Simulation summary

At the PBEsol level, the (11-20) surface plane of GaAl2As3 [P3m1, #156] (4.0 Å film) shows an electron affinity of 3.79 eV. At the PBEsol+D3(BJ) level, the (11-20) surface plane of LiCuCl2 [P3m1, #156] (5.8 Å film) shows an electron affinity of 2.43 eV. According to vdW-DF-C09, the (11-20) surface plane of Li2TaNbO6 [R-3, #148] (7.7 Å film) has an electron affinity of 4.12 eV. At the PBE+D3(BJ) level, a 2D slab of AgP2BiSe6 [R-3, #148] (2 layers) shows an electron affinity of 4.06 eV. According to HSE06, the (10-10) surface plane of HgZnSe2 [P6_3mc, #186] (10.8 Å film) has an electron affinity of 4.48 eV. According to LDA, a slab cut parallel to the (010) plane of MgZn3O4 (about 8 Å thick ({110} on the underlying tetragonal axes)) has an electron affinity of 6.06 eV. According to rev-vdW-DF2, a 2D slab of In4TeSeS2 [Cm, #8] (2 layers) (remark: doubtful) has an electron affinity of 4.63 eV. According to PBEsol, a 2D slab of Mo3Se2STe3 (remark: doubtful) has an electron affinity of 3.41 eV. According to LDA, a 2D slab of ZrSn2PtSe8 [P2/m, #10] (1 layer) has an electron affinity of 5.63 eV. According to PBE, the (001) surface plane of pseudobrookite-type magnesium dititanate (5.1 Å film) has an electron affinity of 3.27 eV. At the PBE level, the (001) surface of rock-salt SnSe [Fm-3m] (9.1 Å film) shows an electron affinity of 3.85 eV. Measurements on SnSe (orthorhombic (GeS-type, Pnma)) find an electron affinity of 4.03 eV ((100) face, photoemission plus optical absorption). According to revPBE+D3(BJ), the (10-10) surface of LiAgF2 [R-3m] (5.1 Å film) has an electron affinity of 4.27 eV. At the PBEsol level, the (010) surface plane of zirconium titanate (ZrTiO4) [Pc, #7] (9.9 Å film) shows an electron affinity of 3.97 eV. At the PBE level, the (110) surface plane of sodium lanthanum sulfide (NaLaS2) [I4_1/amd, #141] (4.1 Å film) shows an electron affinity of 1.72 eV. At the PBE0@PBE level, the (010) surface of Mg2CdO3 [Immm] (6.7 Å film) shows an electron affinity of 2.68 eV. At the HSE06 level, the (001) surface plane of B1 lead telluride (9.8 Å film) shows an electron affinity of 3.60 eV. Experimentally, PbTe (Fm-3m) has an electron affinity of 4.7 eV. According to PBE, the (11-20) surface plane of Al2PAs [R3m, #160] (6.0 Å film) has an electron affinity of 5.08 eV. According to HSE06@PBE, the (11-20) surface plane of MgZnSSe [R3m, #160] (6.0 Å film) has an electron affinity of 3.14 eV. According to HSE06@PBE, the (100) surface plane of monoclinic gallium oxide (6.0 Å film) has an electron affinity of 4.42 eV. In the lab, the (100) surface of Ga2O3 (C2/m) shows an electron affinity of 4 eV (single crystal, (100) face, photoemission spectroscopy). According to LDA, a 2D slab of CeZrO2S2 [R3m, #160] (1 layer) (remark: doubtful) has an electron affinity of 6.54 eV. At the PBE level, the (100) surface plane of BaZnAsF [P4/nmm, #129] (8.4 Å film) shows an electron affinity of 2.56 eV. At the PBE level, the (100) surface plane of GeSiO4 [Cmmm, #65] (6.1 Å film) shows an electron affinity of 5.05 eV. At the PBEsol level, the (001) surface plane of hafnium oxide (HfO2) [Pbca, #61] (10.1 Å film) shows an electron affinity of 3.94 eV. Measurements on HfO2 (phase not stated) find an electron affinity of 2.7 eV. At the PBE+D3(BJ) level, the (100) surface plane of LiBeP [P4/nmm, #129] (7.2 Å film) shows an electron affinity of 2.76 eV. According to PBEsol, the (11-20) surface plane of SnSiGe2 [R3m, #160] (4.1 Å film, hydrogen-capped) has an electron affinity of 3.11 eV. At the PBE level, the (11-20) surface plane of InAu2BiSb2 [R3m, #160] (4.6 Å film) shows an electron affinity of 4.01 eV. At the LDA level, a 2D slab of rhombohedral bismuth telluride (2 layers) shows an electron affinity of 4.79 eV. As measured, Bi2Te3 (R-3m) has an electron affinity of 5.2 eV. At the PBEsol level, the (100) surface of monoclinic InGaO3 [C2/m] (19.1 Å film) shows an electron affinity of 4.94 eV. At the LDA level, a 2D slab of Ti2N2ClBr [R3m, #160] (1 layer) (remark: doubtful) shows an electron affinity of 5.16 eV. According to PBE, a 2D slab of BiSbSeTe2 (remark: doubtful) has an electron affinity of 4.12 eV. At the PBEsol+D3(BJ) level, a 2D slab of SnSSe [C2/m, #12] (1 layer) shows an electron affinity of 5.24 eV. According to r2SCAN, a slab cut parallel to the (001) plane of germanium dioxide (GeO2) (about 9 Å thick, with S for the outermost O) has an electron affinity of 5.35 eV.